Calculated properties

According to r2SCAN, Cu2SnSeS2 in Cmc21 has a reflectance at 450 nm of 28 %, a reflectance at 550 nm of 31 %, a reflectance at 633 nm of 34 % and a reflectance at 650 nm of 34 %.
According to r2SCAN, LaCu3S3 in P-31m has a mean Bader basin volume V$_{Bader}$ of La of 20.4 Å^3, a mean Bader basin volume V$_{Bader}$ of Cu of 13.2 Å^3 and a mean Bader basin volume V$_{Bader}$ of S of 23.8 Å^3.
At the r²SCAN+rVV10 level, C$_{10}$H$_9$N$_3$O$_2$S$_2$ in P-1 shows an effective mass of electrons at an angle of 10° to the crystallographic a axis of 1.7 mₑ and a m$_e$* (16° from c*) of 7.9 mₑ.
According to r²SCAN+U, copper germanate in P-1 has a paramagnetic Curie–Weiss temperature of -30 K.
According to r2SCAN, BIrMg in P6$_2$22 has a closest B–B contact distance of 1.88 Å, a minimum iridium–boron bond distance d$_{min}$ of 2.20 Å and a minimum magnesium–boron bond distance d$_{min}$ of 2.45 Å.
At the r²SCAN+rVV10 level, CaSb$_3$Ti in Pbcm shows a saturation magnetization of 0.019 T and a spin polarization P at the Fermi energy of 8 %.
According to r2SCAN, filled skutterudite Co$_4$LaP$_{12}$ has a computed band gap of 0.00 eV.
At the r2SCAN level, AlV$_7$ in R-3m shows a V 3d projected DOS at the Fermi level (states/eV per V atom) of 1.16 and an Al 3p projected DOS at the Fermi level (states/eV per Al atom) of 0.29.
According to r2SCAN, Rb5SiO4(OH) in C2/m has a Pugh's ratio B/G of 2.32, a longitudinal wave velocity of 3.66 km/s, a transverse sound velocity of 1.91 km/s, an average acoustic velocity of 2.14 km/s, a Debye temperature (Θ$_D$) of 239 K and a lower limit of lattice thermal conductivity of 0.58 W/(m K).
According to r2SCAN, VW5Mo4 in P4/mmm has a mean Bader charge on vanadium atoms of 0.79 e, a mean Bader charge on tungsten atoms of -0.20 e and a mean Bader charge on molybdenum atoms of 0.05 e.
At the HSE06 level, ordered Cd$_{0.5}$Zn$_{0.5}$Se in Pnma shows a computed band gap of 1.57 eV. In the lab, Cd0.5Zn0.5Se (alloy, F-43m) shows a band gap of 2.1 eV (experimental value quoted from Adachi's 2009 compilation).
At the r²SCAN+rVV10 level, La$_3$PtSe$_2$ in Immm shows a N(E$_F$) including spin-orbit coupling of 0.78 per eV per atom.